First-principles data

P$_{4}$Te$_{3}$ (R-3m, rhombohedral) by PBE+D3(BJ) -> volume 21.4 Å^3/atom
InS (C2/m), on the lattice of InSe by vdW-DF-cx (remark: without LO-TO splitting) -> highest-frequency Γ mode without LO–TO splitting 264 cm-1 [measured: unstrained InS (Pnnm): highest zone-centre phonon = 317.6 cm⁻¹ (single crystal, 300 K, Raman scattering)]
Fe$_{4}$Zr$_{3}$Sb$_{2}$ (P-62m, hexagonal), +3% uniaxial strain parallel to [11-20] by DFT-PBEsol -> avg. transverse strain ε$_{T}$ -0.873 %
Ga$_{4}$Ni$_{9}$Cr$_{3}$ (Pm-3m, cubic) by DFT-PBE -> lattice constant a 5.774 Å
ScInO$_{3}$ (R3m, rhombohedral) by RPBE (remark: doubtful: it includes the strain energy of another functional's geometry) -> formation energy per atom -1.90 eV/atom
Cu3Au-type Ir$_{3}$V by MS2 -> volume 13.6 Å^3/atom [measured: volume = 13.85 Å³/atom (diffraction)]
tetragonal PbTiO3 (P4mm) by PBE0 -> theoretical bandgap energy 3.65 eV
antiperovskite Mn3AlN (Pm-3m) by SCAN -> magnetization M 1.85 μB per atom
BiRb$_{6}$As (P4/mmm, tetragonal), pressure: 1.5 GPa by PBE+D3 -> theoretical E$_{g}$ (direct) 0.433 eV
Ni$_{3}$PtGe$_{2}$Si$_{2}$ (Pm, monoclinic), (100) in-plane biaxial strain of +3.6% by DFT-PBE -> density of states N(E) averaged over approximately E$_{F}$ ± 0.2 eV 0.377 states/eV per atom
In2Al2O3S3 (R3), at 10 GPa by DFT-PBE -> lattice constant a 5.658 Å, c 14.87 Å, density 5.168 g/cm^3, mean NN distance 2.118 Å, shortest In–neighbor distance in the first coordination shell 2.319 Å, d$_{max}$ from In to its first coordination shell 2.679 Å
FeBi$_{2}$ScO$_{6}$ (R3, rhombohedral) by PET-OMat-S (machine-learned potential) (remark: not the ground state) -> volume 13.5 Å^3/atom